Formula	Space group	Case	Method	Remark	Calculated bandgap [eV]	experiment
BiCuSeO	P4/nmm	-3% biaxial strain in the (110) plane, other dimensions held	HSE	-	1.40	unstrained BiCuSeO (ZrSiCuAs type, P4/nmm): band gap 0.8 eV (approximate)
trigonal ordered Ga$_{0.5}$Al$_{0.5}$N	P3m1, trigonal	-1.5% uniaxial strain along [0001]	HSE06@PBE	-	3.97	-
WSeS	P-3m1	+2.4% uniaxial strain along [1-100], other dimensions held	PBE+D3(BJ)	-	0.63	WSeS (P3m1): optical gap 1.9 eV (film, 1 layer, 0 K, photoluminescence)
orthorhombic SiC	Imm2, orthorhombic	-4.5% biaxial strain in the (001) plane	GGA-PBEsol	-	0.00	unstrained SiC (hexagonal, P63mc): band gap 2.86 eV (single crystal, 300 K, indirect, optical absorption)
InGaAl2Se6	R3	+2% uniaxial strain along [11-20]	GW (G0W0@PBEsol)	doubtful: the step to a band edge, which was taken from another method's bands, may not hold here	0.74	-
wurtzite GaN	P63mc	-1% uniaxial strain along [1-100]	GW (G0W0@PBE)	-	2.53	unstrained GaN (wurtzite, P63mc): band gap 3.4 eV (at Γ)
orthorhombic PtPdZn$_2$	Pmmm, orthorhombic	+1% biaxial strain in the (001) plane	WC	-	0.00	-
orthorhombic ordered Na$_{0.5}$Li$_{0.5}$Ge	Imm2, orthorhombic	-	DFT-LDA	-	0.00	-
tetragonal NiFe	P4mm, tetragonal	started as P4mm	MS2	-	0.00	-
orthorhombic ordered Ge$_{0.25}$Si$_{0.75}$O$_2$	Cmmm, orthorhombic	-0.5% biaxial strain in the (001) plane	DFT-LDA	-	3.87	-
tetragonal ScTaO$_4$	I4$_1$md, tetragonal	-	r²SCAN	-	3.63	-
B2 YIr	-	-	LAK	-	0.00	-